Calculated properties

CoFe$_3$ (space group Cmmm) by DFT (PBEsol) => net moment 2.29 μB per atom [lab value: Fe0.75Co0.25 (alloy, Im-3m): saturation moment per atom 2.45 μB (magnetization)]
wurtzite indium nitride(10$\bar{1}$0) slab, 9.3 Å film by PET-OMat-S (machine-learned potential) => surface energy 1.18 J/m²
Ag$_3$CaLi$_2$ (space group P$\bar{3}$m1) by DFT-LDA => computed band gap 0.00 eV
ordered RuGe$_{0.5}$Si$_{0.5}$ (space group P2$_1$) by DFT (PBEsol) => energy of formation -0.49 eV per atom
InI (indium(I) iodide) (space group Cmcm) by DFT (PBEsol) => volume 34.4 Å³ per atom [lab value: volume 37.35 Å³/atom (diffraction)]
BP (boron phosphide) (space group P6$_3$/mmc) by PET-OMat-S (machine-learned potential) (remark: doubtful: it includes the strain energy of another functional's geometry) => energy of formation -0.02 eV per atom [lab value: BP (F-43m): formation enthalpy -115 kJ/mol, or -0.598 eV per atom (give or take 0.024, from β-rhombohedral boron and white phosphorus, at 298 K, by fluorine combustion calorimetry)]
Zn$_2$C (space group Pnnm), Pt substitutional on Zn ($\mathrm{Pt_{Zn}}$), 1 in 16 by DFT (PBEsol) => substitution energy 0.36 eV
Hf$_4$Zr$_2$C$_5$N (space group C2) by DFT (PBE) => volume 12.6 Å³ per atom
Al$_2$CoIr, thin (110)-oriented layer, about 8 Å thick, with Ni for the outermost Al by DFT (r2SCAN) => density of states within about 0.2 eV of the Fermi level 0.719 states/eV per atom, spin polarisation near the Fermi level -41.20 %, largest spin moment on one atom 1.938 μB
CaMgSi (calcium magnesium silicide) (space group F$\bar{4}$3m) by MACE-MPA-0+D3(BJ) (machine-learned potential) => bulk modulus 57 GPa
Hf$_2$CO (space group R$\bar{3}$m) by DFT (PBEsol) => elastic Debye temperature 437.0 K
rock-salt tin selenide(001) slab, 15.0 Å film by SCAN => ionization potential 4.02 eV [lab value: SnSe (orthorhombic (GeS-type, Pnma)): ionisation energy 4.92 eV ((100) face, XPS secondary cut-off)]
Ga$_2$In$_3$AlSb$_6$ (space group P1) by PET-OMAD-S (machine-learned potential) => longitudinal speed of sound in a polycrystal 3.653 km/s, transverse speed of sound in a polycrystal 1.968 km/s, elastic Debye temperature 207.1 K
Nb$_3$Ta$_3$AsP$_5$ (space group Cm) by PET-OMat-S (machine-learned potential) => shear modulus (Hill average) 107.6 GPa, Young's modulus (Hill average) 271.9 GPa, highest zone-centre vibration of the computed cell 400.4 cm⁻¹, energy of mixing from TaNbP2 and TaNbAs2 in the Cm structure 6.211 meV/atom, Poisson's ratio (Hill average) 0.263, longitudinal speed of sound in a polycrystal 6.127 km/s
Bi$_2$OS$_2$ (space group P4/nmm), 2D form, 2 layers by DFT-LDA => electron affinity 4.64 eV
ordered Ge$_{0.75}$Si$_{0.25}$ (space group P$\bar{1}$), neutral Si-on-Ge antisite defect ($\mathrm{Si_{Ge}}$) (site 1 of 3), 32-atom cell by DFT-LDA => mean outward shift of the defect site's first shell of neighbours -0.038 Å, largest shift of a host atom 0.038 Å
WMo2C3 (space group Cm), (010) surface, 5.8 Å film by DFT (r2SCAN) => mean distance to the nearest neighbour 2.088 Å, distance between the film's outermost nuclei 4.181 Å, shortest distance between two atoms 2.026 Å
ordered Ge$_{1.5}$Si$_{1.5}$N$_4$ (space group Pm), In substitutional on Ge ($\mathrm{In_{Ge}}$) (site 3 of 3), 1 in 6 by PBE+D3 => computed widest gap near the Fermi level 2.988 eV, computed gap between filled and empty levels 0.000 eV
fluorite-type cobalt disilicide(110) slab (space group Fm$\bar{3}$m), 5.7 Å film by DFT (PBE) => work function 4.83 eV [lab value: CoSi2 (Fm-3m): work function 4.4 eV (approximate mid-value of reported values)]
Sn$_3$HfO$_8$ (space group Immm) by DFT (r2SCAN) => energy of formation -2.38 eV per atom
Cs2BrCl (space group Fm-3m) by DFT (PBEsol) => mean electron mass 0.31 electron masses
NiAs-type nickel(II) telluride(10$\bar{1}$0) slab (space group P6$_3$/mmc), 10.3 Å film by DFT (PBEsol) => surface energy 0.64 J/m²
W$_2$Al(001) slab (space group Fmmm), 19.6 Å film by BLYP => work function 4.82 eV
SiGe (space group Amm2), (010) surface, 5.9 Å film, hydrogen-capped by DFT (r2SCAN) => ionization potential 4.84 eV
ordered Ge$_{0.5}$Si$_{0.5}$O$_2$ (space group P$\bar{4}$2$_1$m), neutral native O interstitial ($\mathrm{O_{i}}$), 24-atom cell, from the pure elements by DFT (r2SCAN) (remark: doubtful: it includes the strain energy of another functional's geometry) => defect formation energy 4.34 eV
ordered Sn$_{0.25}$Si$_{0.25}$Ge$_{0.5}$(010) slab (space group Fmm2), 14.8 Å film, hydrogen-capped by DFT (PBEsol) => electron affinity 4.06 eV
BiSb3Se3Te3 (space group Cm), As substituting for Se (next to 6 Sb), 1 in 9 by SevenNet-l3i5+D3(BJ) (machine-learned potential) => substitution energy 0.70 eV
periclase (magnesium oxide) by HSE06@PBE => computed band gap 6.52 eV [lab value: band gap 7.8 eV (direct)]
Al$_3$Ga$_2$InTe$_6$, neutral vacancy on the Te sublattice ($\mathrm{V_{Te}}$) (next to 3 Al) in a sheet, 36-atom cell by DFT (PBE) => height between the outermost atoms 5.505 Å, mean outward shift of the defect site's first shell of neighbours -0.363 Å, largest shift of a host atom 0.439 Å
SnO$_2$ (tin dioxide) (space group P3$_1$21), (0001) facet, 6.3 Å film by DFT (PBEsol) => surface energy 0.85 J/m²
scheelite-type ZnCaF$_4$(001) slab, 11.0 Å film by DFT (r2SCAN) => ionization potential 8.64 eV
B2 LiMg (space group Pm-3m) by DFT-LDA => elastic Debye temperature 459.4 K